TaRu4Al3 in P4/mmm by PET-OMat-S (machine-learned potential) → bulk modulus 216 GPa
Cs2SiP2 in Ibam by r2SCANh → volume 33.3 Å³/atom [experiment: volume = 32.66 Å³/atom (diffraction)]
MgCa2S3 in Immm by MACE-MPA-0 (machine-learned potential) (remark: without LO-TO splitting) → highest zone-center phonon 259 cm-1
RuCu in Amm2 by r2SCAN+rVV10 → density of states within about 0.2 eV of the Fermi level 0.902 states/eV per atom